DFT results

Task: estimate the HISS result for lead diselenide (PbSe2) (Pa-3).
Answer: theoretical smallest direct gap 1.520 eV

Task: estimate the r²SCAN result for HP-bismuth sesquioxide (+1.6% (0001) biaxial strain, out-of-plane dimension fixed).
Answer: theoretical smallest direct gap 2.125 eV
Experimentally, unstrained Bi2O3 (β, tetragonal, P-421c) has a band gap of 2.58 eV.

Q: What does SCAN0 give for Ac1 Al1 Li2 S1 Se3 (Cm)?
A: The theoretical smallest direct gap is 4.365 eV.

Task: estimate the HSE06 result for gallium orthoniobate (GaNbO4) (Cmcm).
Answer: theoretical smallest direct gap 5.514 eV

Q: What does AM05 give for Sc2AlN3 (Immm) (at 6 GPa)?
A: The theoretical smallest direct gap is 1.455 eV.

Task: estimate the PBEsol result for InGa6P7 (R3m) (at 2 GPa).
Answer: theoretical smallest direct gap 1.162 eV

Q: What does DD-r²SCANH give for pyrite-type GeN2 (P = 5 GPa)?
A: The theoretical smallest direct gap is 4.874 eV.

Task: estimate the PBEsol result for In1 O2 Rb1 (R3m).
Answer: theoretical smallest direct gap 2.282 eV

Q: What does MGGAC give for Ca1 Hg2 S5 Zn2 (R3m)?
A: The theoretical smallest direct gap is 1.675 eV.

Task: estimate the DD-r²SCANH result for Al1 N2 Sc1 (R-3m) (P = 16 GPa).
Answer: theoretical smallest direct gap 3.901 eV

Task: estimate the HSE06 result for Mg3 O4 Zn1 (P4/nmm).
Answer: theoretical smallest direct gap 5.284 eV

Q: What does r²SCANh give for copper aluminum selenide (CuAlSe2) (P42/m)?
A: The theoretical smallest direct gap is 3.909 eV.
In the lab, CuAlSe2 (chalcopyrite, I-42d) shows a band gap of 2.7 eV (298 K).

Q: What does PBEsol give for Al1 Li2 Lu1 O4 (I-42m)?
A: The theoretical smallest direct gap is 4.825 eV.

Task: estimate the LDA result for rutile tin(IV) oxide (+1.2% [001] uniaxial strain).
Answer: theoretical smallest direct gap 1.056 eV
When SnO2 (P42/mnm) is measured, the band gap is 3.7 eV (n-type).

Q: What does HSE06 give for RbSnSb (R3m)?
A: The theoretical smallest direct gap is 0.736 eV and the hole effective mass (harmonic mean over directions) is 0.264 m₀.

Task: estimate the mTASK result for Pb5 S4 Se1 (R3m).
Answer: theoretical smallest direct gap 3.050 eV

Q: What does r²SCAN+D3(BJ) give for Bi2 O4 Sr1 (C2/m) (-1.5% (100) biaxial strain)?
A: The theoretical smallest direct gap is 3.270 eV.

Q: What does r²SCAN give for Sc2YAlN4 (P3m1) (on the lattice of Sc2InAlN4)?
A: The theoretical smallest direct gap is 3.338 eV.

Task: estimate the HSE06 result for Al1 In3 P4 (R3m) (under +0.75% shear between [11-20] and [0001]).
Answer: theoretical smallest direct gap 1.907 eV
Measurements on Al1 In3 P4 (alloy, P63mc) find a band gap of 2.05 eV (nanostructure, 300 K, cathodoluminescence).

Q: What does AM05 give for Cd1 O16 W4 Zn3 (P2)?
A: The theoretical smallest direct gap is 2.919 eV.

Q: What does r²SCAN0 give for InGa3P3As (R3m) (-1% biaxial strain in the (0001) plane)?
A: The theoretical smallest direct gap is 2.116 eV.

Task: estimate the r²SCANh result for As3 Ga3 In2 P2 (R3m).
Answer: theoretical smallest direct gap 0.922 eV

Q: What does HSE06 give for Ga3 Os1 (P42/mnm) (P = 9 GPa)?
A: The theoretical smallest direct gap is 1.493 eV.

Q: What does r²SCAN0 give for Al3 As1 N1 P1 (Imm2) (P = 10 GPa)?
A: The theoretical smallest direct gap is 2.366 eV.

Task: estimate the HSE06 result for CrP2 (P-6m2) (remark: doubtful).
Answer: theoretical smallest direct gap 0.588 eV

Task: estimate the r²SCAN result for Zr2Pt2GeSn (R3m) (on the lattice of Ti2Pt2GeSn).
Answer: theoretical smallest direct gap 1.696 eV

Q: What does PBEsol give for Ca4 S1 Se3 (Cmmm) (-2.4% (001) biaxial strain)?
A: The theoretical smallest direct gap is 1.718 eV.

Q: What does DD-RSH-CAM give for ScGaSb2S6 (Pm)?
A: The theoretical smallest direct gap is 1.697 eV.

Task: estimate the HSE06 result for Al5 As1 Sb4 (I-4) (P = 0.5 GPa).
Answer: theoretical smallest direct gap 2.228 eV

Q: What does HSE06 give for Cu2SiS2Te (Imm2) (at 8 GPa)?
A: The theoretical smallest direct gap is 1.970 eV.

Task: estimate the PBEsol result for Bi1 K1 S1 Se1 (R3m).
Answer: theoretical smallest direct gap 1.606 eV

Task: estimate the PBEsol result for Ga1 In3 P4 (P3m1).
Answer: theoretical smallest direct gap 0.466 eV
In experiments on In0.75Ga0.25P (P63mc), the band gap is 1.6 eV (nanostructure, 10 K, photoluminescence assigned to band-to-band emission).